First-principles data

DFT (PBEsol) predicts that As2Bi2Nb3Ta (space group Cm, monoclinic) (-4.5% isotropic strain within the (010) plane) has a calculated bandgap energy of 0.00 eV.

LAK gives Al2C2Fe3Mo3 (space group P-4m2, tetragonal) (at p = 2 GPa) a mean density of states in a window of roughly ±0.2 eV centred on E_F of 0.571 states/eV per atom, a spin polarization P close to the Fermi level of -36.87 % and a maximum site-projected spin moment of 2.661 μ_B.

CHGNet 0.3.0 (machine-learned potential) predicts that CdMnTe2 (space group Cmmm, orthorhombic) (-1% isotropic strain within the (100) plane) has a volume of 26.9 Å³ per atom.

DFT-LDA gives MoPb2 (space group P6222, hexagonal) a stiffness matrix element C44 of 49.08 GPa, a ν_H of 0.312, a polycrystalline longitudinal elastic wave velocity v_l of 3.636 km s⁻¹, a polycrystalline shear wave velocity of 1.901 km s⁻¹ and an elastic Debye temperature θ_D of 229.4 K.

DFT (r2SCAN) predicts that NaBiTi2O6 (space group C2/m) (-1% biaxial strain in the (100) plane) has a calculated bandgap energy of 3.12 eV. As measured, unstrained Na0.5Bi0.5TiO3 (alloy, R3c) has an optical gap of 3.03 eV (ceramic, direct-gap Tauc extrapolation, UV-visible Tauc plot).

DFT (PBE) predicts that Nb2Si6Ta (space group C222, orthorhombic) has a volume of 14.7 Å³ per atom.

HSE06@PBE predicts that Hf2O16Si4SnZr (space group Immm, orthorhombic) has a calculated minimum direct band gap of 4.031 eV.

PET-OMat-S (machine-learned potential) predicts that In2GeGa2Te5 (space group R3m) (-1% biaxial strain in the (0001) plane) has a volume of 28.1 Å³ per atom.

WC predicts that HfO4Zr (space group P-4m2, tetragonal) has an electron effective mass of 0.86 mₑ.

r²SCAN+rVV10 predicts that InGaSe2 (space group P63mc) (-1.5% biaxial strain in the (0001) plane) has a volume of 26.4 Å³ per atom.

vdW-DF-C09 predicts that CdBeH2F2 (space group Cmmm) (remark: doubtful) has an electron effective mass of 0.38 mₑ.

LAK predicts that GeO4Si (space group P-421m, tetragonal) has a calculated bandgap energy of 4.15 eV.

DFT (r2SCAN) predicts that Mo2SeTe3 (space group P-6m2, hexagonal) (remark: doubtful: it includes the strain energy of another functional's geometry) has an enthalpy of formation of -0.39 eV/atom.

PET-OMAD-S+D3(BJ) (machine-learned potential) gives C6Si5Sn (space group Cm, monoclinic) a compression modulus of 203 GPa.

r²SCAN+rVV10 predicts that Mo3ReTe8 (space group Pmm2) has a mean density of states in a window of roughly ±0.4 eV centred on E_F of 0.217 states/eV per atom.

SevenNet-l3i5 (machine-learned potential) gives CuSbSeTe (space group P3m1, trigonal) (remark: without LO-TO splitting) a highest Γ-point phonon frequency of 215 cm⁻¹.

DFT-LDA predicts that layered Li2MnO3 (space group C2/m, monoclinic) (+1.5% isotropic strain within the (001) plane) has a lattice parameter along the a axis of 4.905 Å, a lattice parameter b of 8.481 Å, a c lattice constant of 4.886 Å, a theoretical density of 4.060 g cm⁻³, a ⟨d_NN⟩ of 1.923 Å and a smallest first-neighbour distance of oxygen of 1.879 Å. Experiment gives Li2MnO3 (C2/m) a = 4.938, b = 8.542, c = 5.032 Å (synchrotron powder XRD, on the paper's own axes). Experiment gives unstrained Li2MnO3 (monoclinic, C2/m) a density of 3.9 g/cm³.

mBJ predicts that sphalerite (SZn) has a calculated bandgap energy of 3.81 eV. In experiments on it, the band gap is 3.6 eV (β, 0 K).

MACE-MPA-0 (machine-learned potential) gives SnGe6Pb (space group Pm) (+2% biaxial strain in the (100) plane) a volume of 27.6 Å³ per atom.

DFT (PBE) predicts that Co2PtNiSi4 (space group Pm) (at 6 GPa) has a calculated bandgap energy of 0.00 eV.

DFT (PBEsol) predicts that cubic SrHfO3 (space group Pm-3m) (+1.6% uniaxial strain along [110], other dimensions held) has a calculated minimum direct band gap of 3.991 eV. In the lab, SrHfO3 (Pnma) shows a band gap of 6.1 eV (film, spectroscopic ellipsometry).

DFT (PBEsol) predicts that CrHfN3Ti (space group Imm2, orthorhombic) has a total magnetic moment per atom of 0.32 μB per atom.

TPSS gives BaCs2O12V4 (space group P4/mmm, tetragonal) a hole eff. mass (directional harmonic avg.) of 2.945 mₑ.

r²SCAN+D3(BJ) gives BrH (space group I4mm, tetragonal) a calculated bandgap energy of 4.78 eV.